Simulation summary

formula; space group; lab value; method; result
B4 K2 O7; P-1; -; r2SCANh; "a 6.488 angstrom; unit-cell parameter b 9.580 angstrom; c lattice constant 10.376 angstrom; unit-cell parameter α 89.35 °; lattice parameter β 77.35 °; interaxial angle gamma 78.81 °"
Ga1 Sb1; -; shear modulus = 35.4 GPa (zincblende, isotropic polycrystal average), Young's modulus = 76 GPa (sphalerite), Poisson's ratio = 0.248 (isotropic average of measured elastic constants), C11 = 88.5 GPa (single crystal, 298 K, adiabatic), C12 = 40.3 GPa (cubic); r²SCAN; "shear modulus (isotropic average) 34.6 GPa; isotropic modulus of elasticity E 85.4 GPa; effective isotropic Poisson ratio 0.232; C11 85.9 GPa; C12 36.8 GPa; C13 36.8 GPa"
Cl3 Re1; R-3m; -; r2SCAN+rVV10, corrected for spin-orbit coupling; calculated bandgap energy 0.98 eV
marokite (CaMn2O4); -; a = 3.155, b = 9.988, c = 9.677 Å (293 K, diffraction, on the paper's own axes); PBEsol; "a 3.158 angstrom; unit-cell parameter b 9.810 angstrom; c lattice constant 9.600 angstrom"
hexagonal Mn5Si3; P6_3/mcm; ordered moment = 2.3 μB (for Mn, the largest of the sites' moments); LDA; μ_spin(Mn) 0.00 μ_B
C2 La1 Ni1; Amm2; -; revPBE+D3; enthalpy of formation -0.25 eV per atom
orthorhombic perovskite NaOsO3; -; -; AM05; "shear modulus (isotropic average) 93.6 GPa; isotropic modulus of elasticity E 235 GPa; effective isotropic Poisson ratio 0.253; C11 280 GPa; C12 68.0 GPa; C13 143 GPa"
α-KNO3; Pnma; -; HSEsol; high-frequency dielectric constant ε∞ 2.04